First-principles data

crystal; symmetry; case; method; remark; result; experimental value
HfSSe; P3m1; Te substituting for S (site 3 of 3), 1 in 12; DFT (PBE); -; "theoretical maximum bandgap in the neighbourhood of the Fermi energy 0.322 eV; theoretical energy of the lowest unoccupied state relative to the highest occupied state 0.322 eV"; -
Al2Se2ClBr; Pmm2; Te substituting for Br, under -1.2% of biaxial strain in the (001) plane (on the ordered crystal's own axes), 1 in 4; PBE+D3; doubtful: the moment doesn't fit the electron count, so bands are partly filled on this k-mesh; "theoretical maximum bandgap in the neighbourhood of the Fermi energy 1.001 eV; theoretical energy of the lowest unoccupied state relative to the highest occupied state 0.000 eV"; -
InN4Sc2Y; Pmm2; neutral Y vacancy (V_Y), 32-atom cell; DFT-LDA; doubtful: the moment doesn't fit the electron count, so bands are partly filled on this k-mesh; "theoretical maximum bandgap in the neighbourhood of the Fermi energy 0.890 eV; theoretical energy of the lowest unoccupied state relative to the highest occupied state 0.000 eV"; -
lanthanum copper oxysulfide; P4/nmm; -; B3LYP; -; "theoretical maximum bandgap in the neighbourhood of the Fermi energy 3.355 eV; theoretical energy of the lowest unoccupied state relative to the highest occupied state 3.355 eV"; band gap 3.1 eV (298 K)
Mo2SSe2Te; P3m1; neutral Se vacancy (site 1 of 2), 24-atom cell; HSEsol; -; "theoretical maximum bandgap in the neighbourhood of the Fermi energy 0.365 eV; theoretical energy of the lowest unoccupied state relative to the highest occupied state 0.365 eV; net spin magnetic moment per cell 0.010 Bohr magnetons; largest atomic spin magnetic moment 0.008 Bohr magnetons"; -
zinc-blende AlP; F-43m; -; revPBE; -; "theoretical maximum bandgap in the neighbourhood of the Fermi energy 1.685 eV; theoretical energy of the lowest unoccupied state relative to the highest occupied state 1.685 eV"; band gap 2.43 eV
Al2GaInO6; R3; neutral O vacancy (V_O) (3-fold site), 40-atom cell; r2SCAN meta-GGA; -; "theoretical maximum bandgap in the neighbourhood of the Fermi energy 2.662 eV; theoretical energy of the lowest unoccupied state relative to the highest occupied state 2.662 eV"; -
LiBaP; P-62m; -; HSE06 hybrid DFT; -; "theoretical maximum bandgap in the neighbourhood of the Fermi energy 1.393 eV; theoretical energy of the lowest unoccupied state relative to the highest occupied state 1.393 eV"; -
Ga5AlN6; P3m1; O substituting for N (site 3 of 6), 5.56% O; r2SCAN meta-GGA; -; "theoretical maximum bandgap in the neighbourhood of the Fermi energy 2.204 eV; theoretical energy of the lowest unoccupied state relative to the highest occupied state 0.000 eV"; -
WMo3Se8; P-6m2; -; PBE+D3(BJ); -; "theoretical maximum bandgap in the neighbourhood of the Fermi energy 0.748 eV; theoretical energy of the lowest unoccupied state relative to the highest occupied state 0.748 eV"; -
MoSe2Te2W; P3m1; neutral Te antisite on the Se site (Te_Se) (next to 3 Mo), 24-atom cell; DFT (PBE); -; "theoretical maximum bandgap in the neighbourhood of the Fermi energy 0.639 eV; theoretical energy of the lowest unoccupied state relative to the highest occupied state 0.639 eV"; -
cristobalite silicon(IV) oxide; P4_12_12; neutral O vacancy (V_O), 24-atom cell; HSE06@PBE; -; "theoretical maximum bandgap in the neighbourhood of the Fermi energy 7.102 eV; theoretical energy of the lowest unoccupied state relative to the highest occupied state 7.102 eV"; undoped SiO2 (amorphous, fused silica): band gap 9.0 eV (298 K)
Ca3I3P; Pm-3m; neutral I vacancy (V_I), 28-atom cell; r2SCAN meta-GGA; doubtful; theoretical maximum bandgap in the neighbourhood of the Fermi energy 0.829 eV; -
Al3As3In2Sb2; Cm; -; AM05; -; "theoretical maximum bandgap in the neighbourhood of the Fermi energy 0.609 eV; theoretical energy of the lowest unoccupied state relative to the highest occupied state 0.609 eV"; -
Bi2FeLaO6; R3; Ge atom occupying a Bi lattice site (Ge_Bi) (6-fold site), 1 in 6; B3LYP; doubtful; theoretical maximum bandgap in the neighbourhood of the Fermi energy 1.555 eV; -
AlGaO3; Cm; N atom occupying an O lattice site (N_O) (next to 3 Ga), 16.7% N; DFT (PBEsol); -; "theoretical maximum bandgap in the neighbourhood of the Fermi energy 1.936 eV; theoretical energy of the lowest unoccupied state relative to the highest occupied state 0.022 eV"; AlGaO3 (alloy, R-3c): band gap 6.45 eV (film, XPS energy-loss onset)
B1 yttrium(III) nitride; -; -; LAK; -; "theoretical maximum bandgap in the neighbourhood of the Fermi energy 0.815 eV; theoretical energy of the lowest unoccupied state relative to the highest occupied state 0.815 eV"; band gap 1.5 eV
CsAlMo2O8; P-3m1; neutral Al-on-Mo antisite, 36-atom cell; DFT (PBEsol); -; "theoretical maximum bandgap in the neighbourhood of the Fermi energy 3.269 eV; theoretical energy of the lowest unoccupied state relative to the highest occupied state 0.624 eV"; -
ordered In1.5Al0.5O3; R3; Ge atom occupying an In lattice site (Ge_In) (site 1 of 3), 1 in 12; DFT (PBEsol); -; "theoretical maximum bandgap in the neighbourhood of the Fermi energy 1.559 eV; theoretical energy of the lowest unoccupied state relative to the highest occupied state 0.000 eV"; -
Ge3N8Si2Sn; Pm; neutral Sn antisite on the Ge site (Sn_Ge) (site 1 of 3), 42-atom cell; HSE03; -; "theoretical maximum bandgap in the neighbourhood of the Fermi energy 3.415 eV; theoretical energy of the lowest unoccupied state relative to the highest occupied state 3.415 eV"; -
LiPS3; C2/m; -; DFT (PBE); -; "theoretical maximum bandgap in the neighbourhood of the Fermi energy 1.783 eV; theoretical energy of the lowest unoccupied state relative to the highest occupied state 1.783 eV"; -
ordered Si1.5Ge1.5N4; Pm; Al atom occupying a Ge lattice site (Al_Ge) (site 3 of 3), 16.7% Al; revPBE+D3(BJ); doubtful: the moment doesn't fit the electron count, so bands are partly filled on this k-mesh; "theoretical maximum bandgap in the neighbourhood of the Fermi energy 3.274 eV; theoretical energy of the lowest unoccupied state relative to the highest occupied state 0.000 eV"; -
Cd4PbSe5; Imm2; -; r2SCAN meta-GGA; -; "theoretical maximum bandgap in the neighbourhood of the Fermi energy 1.670 eV; theoretical energy of the lowest unoccupied state relative to the highest occupied state 1.670 eV"; -
zinc-blende BeSe; F-43m; -; HSE06@PBE; -; "theoretical maximum bandgap in the neighbourhood of the Fermi energy 3.441 eV; theoretical energy of the lowest unoccupied state relative to the highest occupied state 3.441 eV"; band gap 4.0 eV